{"compound": "Ti2CN", "space_group": "R-3m", "system": "(11-20) slab, 8.9 Å film", "method": "DFT-PBEsol", "work function Φ [eV]": 3.45}
{"compound": "ordered W0.5Mo0.5S2", "space_group": "Pmma", "system": "atomically thin sheet, 3 layers", "method": "PBE0@PBE", "ionization potential (IP) [eV]": 5.79}
{"compound": "Heusler LiPd2Ga", "space_group": "Fm-3m", "method": "DFT-PBEsol", "lattice parameter a [angstrom]": 5.966}
{"compound": "ordered Ga0.8Al0.2As", "space_group": "R3m", "system": "neutral arsenic-site vacancy (V_As) (site 4 of 5), 40-atom cell", "method": "DFT-PBEsol", "remark": "doubtful: the moment doesn't fit the electron count, so bands are partly filled on this k-mesh", "net spin magnetization integrated over the cell [Bohr magnetons]": 0.852, "largest local magnetic moment (spin contribution) [Bohr magnetons]": 0.056}
{"compound": "diamond (C)", "system": "neutral lattice vacancy (V_C), 32-atom cell, from the pure elements", "observed": "C (graphite, P63/mmc): vacancy formation energy 7 eV", "method": "DFT-PBEsol", "remark": "doubtful: it includes the strain energy of another functional's geometry", "formation enthalpy [eV]": 6.61}
{"compound": "MnSiSb2", "space_group": "P3m1", "system": "(11-20) slab, 4.0 Å film", "method": "DFT-PBEsol", "work function Φ [eV]": 4.64}
{"compound": "Sr2CuO4", "space_group": "I4/mmm", "system": "(001) slab, 18.1 Å film", "method": "DFT-PBE", "work function Φ [eV]": 3.65}
{"compound": "ordered Ni2Zn0.5Cd0.5O4", "space_group": "I-4", "method": "PBEsol+U", "largest local magnetic moment (spin contribution) [Bohr magnetons]": 1.102}
{"compound": "BiAsS2I2", "space_group": "Pmc21", "method": "PET-OMat-S+D3(BJ) (machine-learned potential)", "volume [Å^3/atom]": 28.5}
{"compound": "KYS2", "space_group": "R-3m", "system": "arsenic substitutional on sulfur (As_S), 7.14% As", "observed": "KYS2 (R-3m): band gap 4.01 eV (doped, band edge in photoluminescence excitation)", "method": "r²SCAN0", "remark": "doubtful", "theoretical maximum gap around the Fermi energy [eV]": 2.042}
{"compound": "ZnWO4", "space_group": "P2/c", "observed": "a = 4.684, b = 5.71, c = 4.922 Å (monoclinic wolframite, powder, diffraction, on the paper's own axes), density 7.87 g/cm³", "method": "DFT-PBE", "lattice parameter a [angstrom]": 4.729, "b lattice parameter [angstrom]": 5.807, "lattice parameter c [angstrom]": 4.962, "crystal density [g/cm³]": 7.635, "mean nearest-neighbour (NN) spacing [angstrom]": 1.884, "β (conventional cell) [deg]": 90.84}
{"compound": "CoNiB2", "space_group": "Pmn21", "system": "(100) slab, 7.4 Å film", "method": "PET-OMat-S (machine-learned potential)", "specific surface energy [J/m2]": 2.70}
{"compound": "In5GaP5Sb", "space_group": "P3m1", "system": "tin substitutional on gallium (Sn_Ga), 1 in 4", "method": "DFT-PBE", "lattice parameter a [angstrom]": 4.266, "lattice parameter c [angstrom]": 20.86, "average bond length at the dopant site (4 nearest neighbors) [angstrom]": 2.664, "change in average atomic volume [%]": 1.268}
{"compound": "Pb3Sn2SeTe4", "space_group": "I4mm", "system": "(100) surface, 4.5 Å film", "method": "DFT-PBEsol", "specific surface energy [J/m2]": 0.25}
{"compound": "KI", "space_group": "Pm-3m", "system": "(110) slab, 6.1 Å film", "observed": "KI (Fm-3m): surface energy 0.139 J/m² ((001) face, extrapolated to 0 K, cleavage or contact angle)", "method": "DFT-PBE", "specific surface energy [J/m2]": 0.11}
{"compound": "tetragonal ZrO2", "system": "(100) slab, 5.4 Å film", "observed": "ZrO2 (phase not stated): electron affinity 2.4 eV", "method": "DFT (LDA)", "E_vac − E_CBM [eV]": 2.52}
{"compound": "ScInSiGeO7", "space_group": "P1", "method": "DFT-PBEsol", "remark": "doubtful: it includes the strain energy of another functional's geometry", "enthalpy of mixing ΔH_mix from the C2 end members ScInSi2O7 and ScInGe2O7 [meV/atom]": 6.992}
{"compound": "BaCO3", "space_group": "Pnma", "system": "(001) slab, 8.9 Å film", "method": "MACE-MPA-0+D3(BJ) (machine-learned potential)", "specific surface energy [J/m2]": 0.74}
{"compound": "Pb4SnSe4Te", "space_group": "R3m", "system": "(11-20) slab, 8.7 Å film", "observed": "bulk Pb4SnSe4Te (alloy, Fm-3m): band gap 0.14 eV (300 K, handbook value)", "method": "WC", "theoretical smallest direct gap [eV]": 0.863}
{"compound": "InTe", "space_group": "P63/mmc", "system": "sheet, 2 layers", "method": "r²SCAN+rVV10", "E_vac − E_CBM [eV]": 3.99}
{"compound": "CsKBr2", "space_group": "R-3m", "system": "(11-20) surface, 7.4 Å film", "method": "HSE06@PBE", "theoretical bandgap energy [eV]": 4.62}
{"compound": "HfSn2GeO8", "space_group": "Immm", "system": "indium substitutional on tin (In_Sn), 1 in 4", "method": "DFT-PBEsol", "theoretical maximum gap around the Fermi energy [eV]": 1.387, "theoretical E_gap (HOMO-LUMO) [eV]": 0.000}
{"compound": "wurtzite AlP", "space_group": "P63mc", "observed": "AlP (adamantine, F-43m): band gap 2.41 eV (300 K)", "method": "HSE06@PBE", "theoretical bandgap energy [eV]": 2.69}
{"compound": "CaAl2Si2", "space_group": "P-3m1", "system": "(11-20) slab, 4.1 Å film", "method": "DFT-PBEsol", "specific surface energy [J/m2]": 0.98}
{"compound": "tetragonal YOF", "space_group": "P4/nmm", "system": "(100) surface, 3.8 Å film", "method": "DFT (r2SCAN)", "mean nearest-neighbour (NN) spacing [angstrom]": 2.147, "vertical distance between the film's topmost and bottommost nuclei [angstrom]": 1.996, "minimum atomic pair distance r_min [angstrom]": 2.111}
{"compound": "ordered AlP0.5As0.5", "space_group": "R3m", "system": "(11-20) slab, 9.9 Å film", "method": "DFT (LDA)", "ionization potential (IP) [eV]": 5.67}
{"compound": "NiSi", "system": "(001)-oriented film, about 11 Å thick", "method": "DFT-PBEsol", "lattice parameter a [angstrom]": 3.371, "b lattice parameter [angstrom]": 5.084, "mean nearest-neighbour (NN) spacing [angstrom]": 2.259, "vertical distance between the top and bottom atoms [angstrom]": 9.537}
{"compound": "CsHg2", "space_group": "Fd-3m", "system": "tin substitutional on mercury (Sn_Hg), 25% Sn", "method": "DFT (r2SCAN)", "remark": "doubtful", "electronic density of states near the Fermi level (within about 0.4 eV) [states/eV per atom]": 0.454}
{"compound": "ordered Mg3Sb0.5P0.5As", "space_group": "Fmm2", "method": "PBE+D3(BJ)", "remark": "doubtful", "hole effective mass (harmonic mean over directions) [m_e]": 0.559}
{"compound": "CaMn2Sb2", "space_group": "P-3m1", "system": "tin substitutional on antimony (Sn_Sb), 1 in 12", "method": "DFT-PBE", "substitution energy [eV]": 0.84}
{"compound": "tetragonal TlInSe2", "space_group": "I4/mcm", "method": "DFT-PBE", "effective mass of electrons [m_e]": 0.40}
{"compound": "HfTi2GeO8", "space_group": "Cmm2", "system": "neutral Ti vacancy (site 2 of 2), 24-atom cell, from the pure elements", "method": "revPBE", "remark": "doubtful: it includes the strain energy of another functional's geometry", "formation enthalpy [eV]": 14.40}